Computed values

crystal  space group  case  expt.  theory  remark  result
Cu2C3S3  P-1  Pd substituting for Cu (site 3 of 3), 1 in 8  -  PBEsol  -  cell parameter a 3.952 angstrom; b 8.349 angstrom; unit-cell parameter c 8.270 angstrom; relative change in volume per atom 4.800 %
Hf3Ta4C7  P1  neutral C monovacancy (site 5 of 7), 42-atom host supercell  -  vdW-DF3-opt2  -  mean density of states in a window of roughly ±0.4 eV centred on EF 0.272 states/eV per atom
(110) PbSn2SSe2 surface  I4/mmm  thickness t = 14.8 Å  -  HSE06  -  theoretical Eg^dir 0.413 eV
NbVC  P3m1  S dopant on a C site (next to 6 V), 1 in every 12 substituted  -  r2SCAN  -  mean density of states in a window of roughly ±0.4 eV centred on EF 0.538 states/eV per atom
Be2SSe  P-4m2  As dopant on a S site, 1 in every 16 substituted  -  PET-OMat-S (machine-learned potential)  -  energy of substitution 2.52 eV
Ni3GeSi  -  (11-20) film, thickness ≈ 8 Å, indices referred to the ordered cell, Ti substituted for the outermost Ge  -  r2SCAN  -  electron work function 4.84 eV
Si2CGe  C2/m  -  -  HSE06  doubtful: it includes the strain energy of another functional's geometry  ΔHf 0.43 eV/atom
CrSi2  Fddd  -  CrSi2 (P6422): volume = 12.02 Å³/atom (diffraction)  PET-OMat-S (machine-learned potential)  -  V/N 11.9 Å^3/atom
Ca2Au3Zn4Sn  C222  In dopant on an Au site (8-fold site), 1 in every 9 substituted  -  HSE06  -  mean density of states in a window of roughly ±0.4 eV centred on EF 0.353 states/eV per atom
(110) TiRuIrAl surface  F-43m  thickness t = 12.8 Å  -  r2SCAN+SOC  -  electron work function 4.56 eV
Cd3ZnS3Te  R3m  -  -  PBEsol  -  ΔHf -0.55 eV/atom
VGeO4  I-4  neutral interstitial Ge, 30-atom host supercell  -  r2SCAN+D3(BJ)  -  total spin magnetic moment of the cell 7 μ_B; max. atomic spin moment ms 1.503 μ_B
titanium disilicide (TiSi2)  P3212  Cr dopant on a Si site, 1 in every 18 substituted  -  PET-OMat-S (machine-learned potential)  -  energy of substitution 1.39 eV
ScZrP2  R-3m  -  -  OFR2  doubtful: it includes the strain energy of another functional's geometry  ΔHf -1.55 eV/atom
MgY2HfO6  P21/c  (010) surface, 11.3 Å film  -  PBEsol  -  ionization potential (IP) 5.91 eV
CaP4  P21/c  (010) surface, 7.7 Å film  -  HSE06  -  mean nearest-neighbour distance 2.260 angstrom; film thickness (nucleus to nucleus) 6.003 angstrom; shortest interatomic distance d_min 2.001 angstrom
(100) TlSe-type thallium monosulfide surface  -  thickness t = 7.7 Å  -  r2SCAN  -  electron affinity 4.36 eV
Co3Pd  P63/mmc  -  -  HISS  -  theoretical bandgap energy 0.00 eV
Pd2CoCuIn8  I4/mmm  -  -  PET-OMat-S (machine-learned potential)  -  isotropic shear modulus μ (Hill approximation) 23.31 GPa; Hill-averaged Young's modulus 62.94 GPa; frequency of the highest optical mode at Γ in the computed cell 183.1 cm-1; mixing energy relative to PdCoIn4 and PdCuIn4 in the P4/mmm structure 0.619 meV atom⁻¹; polycrystalline Poisson's ratio ν (Hill average) 0.350; polycrystalline longitudinal elastic wave velocity vl 3.548 km s⁻¹
(010) TlFeBr3 surface  Pnma  thickness t = 7.6 Å  -  HSE06  -  ionization potential (IP) 6.11 eV
(010) Cd4ZnS5 surface  Imm2  thickness t = 10.2 Å  -  BEEF-vdW  doubtful: it includes the strain energy of another functional's geometry  surface energy per unit area 0.43 J/m2
CoCuSn3  P63mc  -  -  r2SCAN  -  ΔHf 0.05 eV/atom
YAu3  Pmmn  -  -  r2SCAN+SOC  -  mean density of states in a window of roughly ±0.4 eV centred on EF 0.346 states/eV per atom
GeSiO4  Pmmm  F dopant on an O site (next to 3 Ge), 1 in every 32 substituted  -  HSE06  -  theoretical largest energy gap near the Fermi level 4.458 eV; theoretical energy gap between occupied and unoccupied states 0.000 eV
HfPd2Cu  I4/mmm  -  -  PBEsol  -  mean density of states in a window of roughly ±0.2 eV centred on EF 0.365 states/eV per atom; average vF 5.475 10⁵ m/s; isotropic shear modulus μ (Hill approximation) 72.81 GPa; Hill-averaged Young's modulus 193.4 GPa; c11 239.0 GPa; c12 167.6 GPa
PtAgF6  R-3  neutral Pt monovacancy, supercell size: 32 atoms, reference: pure elements  -  PBEsol  -  formation enthalpy 5.59 eV
Ba2IrPtGe  P4/nmm  -  -  PBEsol  -  c33 66.23 GPa; c44 8.66 GPa; polycrystalline Poisson's ratio ν (Hill average) 0.334
zirconium titanate (ZrTiO4)  P21  (001) facet, thickness t = 5.1 Å  -  r2SCAN  -  electron affinity 1.72 eV
Ga2NP  Cm  neutral P-on-Ga antisite (site 3 of 4), 32-atom cell, from the pure elements  -  SCAN+rVV10  doubtful: it includes the strain energy of another functional's geometry  formation enthalpy 1.87 eV
RaCa2As2  P-3m1  -  -  MVS  -  electron effective mass 0.57 mₑ
(100) MgPtIn surface  I4mm  thickness t = 13.9 Å  -  r2SCAN  -  mean nearest-neighbour distance 2.728 angstrom; film thickness (nucleus to nucleus) 12.42 angstrom; shortest interatomic distance d_min 2.655 angstrom
(100) CrMnAl surface  I4mm  thickness t = 7.1 Å  -  MS1  doubtful: it includes the strain energy of another functional's geometry  surface energy per unit area 2.09 J/m2